Within DFT-r2SCAN, ZnCd₂STe₂ in C222 (remark: without LO-TO splitting) is found to have a maximum zone-center phonon frequency (no LO-TO splitting) of 250 1/cm.
InAl₄Sb₃As₂ in R3m was studied in SevenNet-0 (machine-learned potential) (remark: without LO-TO splitting), where its maximum zone-center phonon frequency (no LO-TO splitting) equals 304 1/cm.
IrSbP in P2₁/c (under biaxial strain of -3% in the (001) plane) was studied in r2SCAN+SOC, where its calculated band-gap energy equals 0.83 eV.
A15 V₃Si (+1.6% [111] uniaxial strain, lateral dimensions fixed) was studied in DFT-r2SCAN (remark: without LO-TO splitting), where its maximum zone-center phonon frequency (no LO-TO splitting) equals 350 1/cm.
Within DFT-r2SCAN, MgScGaS₄ in Imma is found to have a cell volume per atom of 20.1 A^3/atom.
Within DFT-PBEsol, TaNb₇AlGaGe₂ in P1 is found to have a bulk modulus K of 188 GPa.
A-type Gd₂O₃ (under biaxial strain of -3.6% in the (101̄0) plane) was studied in rigid-ion Morse (force field), where its cell volume per atom equals 14.9 A^3/atom. In the lab, unstrained Gd2O3 (Ia-3) shows a volume of 15.70 Å³/atom (diffraction).
CsRbMg₂Cl₆ in Fm3̄m was studied in PET-OMAD-S (machine-learned potential), where its shear sound speed (polycrystalline) equals 2.581 km s⁻¹ and its Debye temperature from elastic constants equals 291.6 K.
Al2B5N6P in R3m (+3% biaxial strain in the (0001) plane) was studied in DFT-r2SCAN (remark: without LO-TO splitting), where its maximum zone-center phonon frequency (no LO-TO splitting) equals 1194 1/cm.
Mg4ZnO5 in C2/m was studied in DFT-PBEsol, where its shear sound speed (polycrystalline) equals 5.121 km s⁻¹ and its Debye temperature from elastic constants equals 799.2 K.
ZrTi₃C₂S₂ in P3m1 was studied in SevenNet-0 (machine-learned potential), where its cell volume per atom equals 13.3 A^3/atom.
Within DFT-PBEsol, In₄NP₂Sb in P3m1 (remark: without LO-TO splitting) is found to have a maximum zone-center phonon frequency (no LO-TO splitting) of 506 1/cm.
Within DFT-PBEsol, Ir₁₀CoNi in I4/mmm is found to have a net magnetic moment μ of 0.16 μB/atom.
Within DFT-r2SCAN, La3Y3Zn3AlSn2 in Imm2 (remark: without LO-TO splitting) is found to have a maximum zone-center phonon frequency (no LO-TO splitting) of 232 1/cm.
Within DFT-r2SCAN, TaVIr6Al4 in I4/mmm (+2.4% uniaxial strain along [001], other dimensions held) is found to have a lowest zone-center optical phonon frequency (negative if imaginary) of 82.18 1/cm.
CaNi4O8 in R-3m was studied in mBEEF, where its net magnetic moment μ equals 0.15 μB/atom.